Computed values

formula, space group, system, method, result, expt.
NaAg3Cl4, No. 221, -, PET-OMAD-S (machine-learned potential), isotropic aggregate VS 1.478 km/s; θD from the mean sound velocity 181.9 K, -
half-Heusler YNiSb, -, at 4.5 GPa, DFT-PBEsol, lowest optical phonon frequency at Γ (imaginary shown as negative) 187.6 cm-1; mean high-frequency relative permittivity 17.86; isotropic average of the lattice thermal conductivity tensor at 300 K 12.08 W/m-K; direction-averaged lattice contribution to the thermal conductivity at 300 K with every element isotopically pure 12.46 W/m-K; zero-frequency electronic refractive index (directional average) 4.226; birefringence n∥ − n⊥ relative to the optic axis 0.000, "YNiSb (F-43m) at ambient pressure: thermal conductivity = 2.3 W/(m K) (300 K, lattice part)"
InTe, Fm-3m, -3% biaxial strain in the (111) plane, DFT-PBEsol, average volume per atom 28.4 Å^3/atom, unstrained InTe (Fm-3m): volume = 29.22 Å³/atom (diffraction)
half-Heusler MgAuSn, F-43m, -, DFT (LDA), average volume per atom 21.4 Å^3/atom, volume = 21.95 Å³/atom (diffraction)
Zr2Ni, I4/mcm, at 6 GPa, DFT-PBEsol, product of resistivity and electron mean free path along the c direction 12.11 10⁻¹⁶ Ω m², -
NiCuGa, P3m1, on the lattice of NiCuAl, DFT-PBEsol, resistivity–mean free path product in the basal plane 8.248 10⁻¹⁶ Ω m²; product of resistivity and electron mean free path along the c direction 8.836 10⁻¹⁶ Ω m², -
MoSiAs, No. 129, -, PET-MAD-S 1.6 (machine-learned potential), lowest optical phonon frequency at Γ (imaginary shown as negative) 146.8 cm-1, -
titanium monoaluminide, No. 164, -, DFT-r2SCAN, density of states within about 0.2 eV of the Fermi energy 0.693 states/eV per atom; average vF 4.049 10⁵ m/s, -